Calculated properties

SrCl₂ (Pnma, No. 62) by r²SCAN+D3(BJ) -> volume 29.5 Å³ per atom [experiment: SrCl2 (Fm-3m): volume = 28.30 Å³/atom (diffraction)]
CsLiSeO₄ (F4̄3m, No. 216) by DFT-PBEsol -> lowest optical phonon at the zone centre (negative if imaginary) -76.17 cm⁻¹, mean electronic relative permittivity 2.447, long-wavelength refractive index (mean over directions) 1.564, birefringence (extraordinary less ordinary index) 0.000
NaBaScWO₆ (F4̄3m, No. 216) by DFT-HSE06 -> volume 13.0 Å³ per atom
Li2TlGaS4 (I-4), on the lattice of Li2TlGaSe4 by DFT-r2SCAN -> mean distance to the nearest neighbour 2.441 Å, mean distance from the S site to its 4 nearest neighbours 2.550 Å
BeSnSSe (P3m1, No. 156) by DFT-PBEsol -> calculated smallest direct gap 1.060 eV
SnSi3 (P-6m2), on the lattice of GeSi3 by DFT-HSE06 -> density of states within about 0.2 eV of the Fermi level 0.089 states/eV per atom
AgGaTe₂O₈ (C2/m, No. 12) by DFT-PBEsol -> bulk modulus 36 GPa
Sr₂GeO₄ (Ama2, No. 40) by DFT-r2SCAN -> volume 15.5 Å³ per atom
Ba₄Cd₄SiGe₃ (I4mm, No. 107) by DFT-r2SCAN -> energy of formation -0.51 eV per atom
Cd₃HgSTe₃ (P3m1, No. 156), -1.5% strain applied along the [112̄0] axis by PET-MAD-S 1.6 (machine-learned potential) (remark: without LO-TO splitting) -> top optical phonon 262 cm⁻¹
CuGeF₆ (P1̄, No. 2) by PBEsol+DMFT -> calculated band gap 6.00 eV
ordered Cd₀.₇₅Hg₀.₂₅S (Cmmm, No. 65), with the lattice vectors of Mg₃HgS₄ by DFT-PBEsol -> mean distance to the nearest neighbour 2.586 Å, mean distance from the Cd site to its 6 nearest neighbours 2.632 Å
Ba₂Al₃Sn (Pmm2, No. 25) by rSCAN (remark: doubtful: it includes the strain energy of another functional's geometry) -> energy of formation -0.43 eV per atom
Zn2Pb2SeS3 (Pm) by DFT-PBEsol -> bulk modulus 50 GPa
ZnNbF₆ (P312, No. 149), pressurized to 15 GPa by DFT-PBEsol -> lowest optical phonon at the zone centre (negative if imaginary) 105.3 cm⁻¹
Cd₆S₃Se₂Te (P31m, No. 157) by PET-OMat-S (machine-learned potential) (remark: without LO-TO splitting) -> top optical phonon 246 cm⁻¹
MgHfPt₄Zn₂ (P4/mmm, No. 123) by r²SCAN+SOC -> volume 15.5 Å³ per atom
MgIn2SeS3 (P1), +2.4% uniaxial strain along [100] by SevenNet-0 (machine-learned potential) -> volume 27.3 Å³ per atom
SrLiCu₂ (R3̄m, No. 166) by mBEEF -> volume 21.5 Å³ per atom
thoreaulite (SnTa₂O₆) by DFT-r2SCAN -> density 8.201 g/cm³, mean distance to the nearest neighbour 1.932 Å, lattice constant a 17.26 Å, lattice constant b 4.870 Å, lattice constant c 5.556 Å, β of the conventional cell 91.39 °
Co6Zn3SnPb2 (Immm) by DFT-PBEsol -> bulk modulus 161 GPa
Mn2P (P4/nmm), on the lattice of Mn2As by PBEsol+DMFT -> largest lasting moment of a d shell in the paramagnet 3.784 μB, largest instantaneous moment of a d shell 3.893 μB
K₂Mg₂AsSb (P4mm, No. 99) by DD-r²SCANH -> calculated band gap 2.19 eV
Zr₆Ni₂ON (C2/m, No. 12) by DFT-HSE06 -> energy of formation -1.19 eV per atom
CdZn₄Se₂Te₃ (R3m, No. 160) by r²SCAN-L (remark: doubtful: it includes the strain energy of another functional's geometry) -> energy of formation -0.59 eV per atom
Cu₂CdGeSeTe₃ (Cm, No. 8), ε_biax = -0.75% in the (001) plane by optB86b-vdW -> density of states within about 0.2 eV of the Fermi level 0.053 states/eV per atom
TiSe₂ (Pbcn, No. 60), ε_biax = -0.8% in the (001) plane by DFT-HSE06 -> calculated band gap 0.42 eV [experiment: unstrained TiSe2 (1T, normal state (1x1x1), P-3m1): band gap = 0.08 eV (300 K, ARPES)]
Ba₂SrMn₂O₈ (R3̄m, No. 166), ε_biax = -0.75% in the (0001) plane by DFT-r2SCAN -> volume 14.9 Å³ per atom
CaGeAs₂O₈ (C2/m, No. 12) by DFT-PBEsol (remark: without LO-TO splitting) -> top optical phonon 915 cm⁻¹
Mg₃Hg₃Se₄Te₂ (P3m1, No. 156) by DFT-PBEsol -> lowest optical phonon at the zone centre (negative if imaginary) 14.62 cm⁻¹
NbRhPtPd (I4̄m2, No. 119) by SevenNet-0 (machine-learned potential) -> volume 15.6 Å³ per atom
Ti2MoAlN2 (Imm2) by DFT (LDA) -> volume 11.6 Å³ per atom